C [R-3m], free-standing 2D crystal, 2L; rev-vdW-DF2 (remark: doubtful); work function: 4.44 eV; vs experiment: C (graphene, P63/mmc): work function = 4.6 eV (monolayer)
Ni-Al-Sn compound Ni<sub>4</sub>Al<sub>3</sub>Sn [Im-3m], neutral aluminum-on-nickel antisite defect, 32 atoms per supercell; DFT-PBEsol; density of states within about 0.4 eV of the Fermi level: 0.301 states/eV per atom
magnesium cadmium zinc oxide Mg<sub>2</sub>CdZnO<sub>4</sub> [P3m1]; MACE-MPA-0 (machine-learned potential); shear modulus (Hill average): 34.12 GPa; Young's modulus (Hill average): 92.22 GPa; elastic constant C11: 148.7 GPa; elastic constant C12: 79.15 GPa; elastic constant C13: 75.74 GPa; elastic constant C33: 174.8 GPa
SiP, free-standing 2D crystal; DFT-HSE06; calculated band gap: 2.65 eV
AgSbSeTe [P3m1], iodine-for-selenium substitution, biaxial ε<sub>∥</sub> = -2% on (0001), doping level 1/9; SCAN (remark: doubtful: it includes the strain energy of another functional's geometry); substitution energy: 0.29 eV
Nb-Mo-W compound Nb<sub>2</sub>MoW<sub>3</sub> [P3m1]; DFT-PBE; volume: 16.6 Å³/atom
WCrSe4 [P-6m2], P substituting for Se (next to 3 W), 1 in 16; DFT-PBEsol; calculated gap between filled and empty levels: 0.000 eV
La-Pd-In compound LaPd<sub>2</sub>In [P6<sub>3</sub>/mmc], (10-10) surface, film 8.0 angstroms in thickness; DFT-PBEsol; surface energy: 1.40 J/m2
ruthenium iridium silicide RuIrSi<sub>4</sub> [R-3m], (11-20) surface, film 8.0 angstroms in thickness; DFT-PBE; density of states within about 0.2 eV of the Fermi level: 0.604 states/eV per atom
yttrium cadmium indium oxide YCdInO<sub>4</sub> [R3m]; DFT (LDA); lattice constant a: 3.567 Å; lattice constant c: 27.68 Å
MgSiN2 [P3m1]; DFT-PBE; calculated band gap: 1.46 eV; vs experiment: MgSiN2 (wurtzite-type superstructure, orthorhombic, Pna21): band gap = 5.6 eV (powder, X-ray absorption and emission spectroscopy)
AlBNP [P3m1], zinc-for-aluminum substitution, 1-in-9 replacement; MACE-MPA-0+D3(BJ) (machine-learned potential); substitution energy: 3.26 eV
pyrite-type PtSb<sub>2</sub> [Pa-3], neutral vacant platinum site, 24-atom supercell, Sb-rich conditions; DFT-PBE; defect formation energy: 1.70 eV
HfCr2 [P63/mmc]; DFT-PBEsol; calculated band gap: 0.00 eV
W3Ti2SiC6 [P-62m]; MACE-MPA-0 (machine-learned potential); volume: 11.7 Å³/atom
Li-Cu-In compound LiCuIn<sub>4</sub> [I422]; DFT-PBE; bulk modulus: 46 GPa
Ti-Mo compound TiMo<sub>3</sub> [Pm-3n]; DFT-PBEsol; density of states within about 0.4 eV of the Fermi level: 0.883 states/eV per atom
GeSiO<sub>4</sub>(100) [Cmmm], film 12.3 angstroms in thickness; DFT-PBE; mean distance to the nearest neighbour: 1.782 Å; distance between the film's outermost nuclei: 11.86 Å; shortest distance between two atoms: 1.698 Å
rock-salt HfN, sulfur-for-nitrogen substitution, 1-in-16 replacement; DFT-PBEsol; lattice constant a: 4.552 Å; mean distance from the doped site to its 6 nearest neighbours: 2.437 Å; change in volume per atom: 3.002 %
D022 VAl3 [I4/mmm], (100) surface, 9.4 Å film; DFT-PBE; mean distance to the nearest neighbour: 2.660 Å; distance between the film's outermost nuclei: 7.691 Å; shortest distance between two atoms: 2.582 Å
manganese phosphide MnP, (100)-oriented film, thickness ~8 Å, Te replacing the outermost P atoms; DFT-PBE; mean distance to the nearest neighbour: 2.368 Å; height between the outermost atoms: 8.911 Å; distance from a replaced site to the nearest atom of the rest of the film: 2.720 Å
In<sub>3</sub>AlGa<sub>2</sub>P<sub>3</sub>As<sub>3</sub>(10-10) [P31m], film 18.5 angstroms in thickness; PBE+D3(BJ); ionization energy: 4.64 eV
HgZnS<sub>2</sub>O<sub>8</sub> [Pm]; PW91 (remark: doubtful); hole mass (harmonic mean over directions): 1.652 m_e
double perovskite LiLa<sub>2</sub>TaO<sub>6</sub>; SevenNet-l3i5 (machine-learned potential); lowest optical phonon at the zone centre (negative if imaginary): 57.91 cm⁻¹
tantalum vanadium oxide TaVO<sub>5</sub> [P2<sub>1</sub>/m], (010) surface, film 5.6 angstroms in thickness; rSCAN; ionization energy: 7.29 eV
Ru-Co compound RuCo [P-3m1]; DFT-PBEsol; density of states within about 0.2 eV of the Fermi level: 1.069 states/eV per atom; mean Fermi velocity: 3.618 10⁵ m/s; spin polarisation near the Fermi level: -10.60 %; largest spin moment on one atom: 1.484 μB
Ba-Bi compound Ba<sub>4</sub>Bi<sub>3</sub> [I-43d], antimony-for-bismuth substitution, 1-in-12 replacement; PET-OMat-S (machine-learned potential); substitution energy: -0.28 eV
K3Au3Sb2 [R-3m], Mg substituting for Au, 1 in 12; DFT-PBE; lattice constant a: 6.296 Å; lattice constant c: 22.01 Å; mean distance from the doped site to its 2 nearest neighbours: 2.799 Å; change in volume per atom: 0.134 %
Ge<sub>2</sub>BiSbTe<sub>5</sub>(010) [Cm], film 12.1 angstroms in thickness; DFT-HSE06; ionization energy: 4.92 eV
MnAuZn2 [P4/mmm], (110) surface, 5.9 Å film; DFT (LDA); net moment: 0.78 μB/atom
In2PSb, (11-20) film, about 8 Å thick (on the ordered crystal's own axes), with N for the outermost P; DFT-PBE (remark: doubtful); work function: 4.28 eV
aluminum gallium arsenide Al<sub>2</sub>GaAs<sub>3</sub> [Imm2], (010) surface, film 18.3 angstroms in thickness; DFT-PBEsol; calculated band gap: 0.90 eV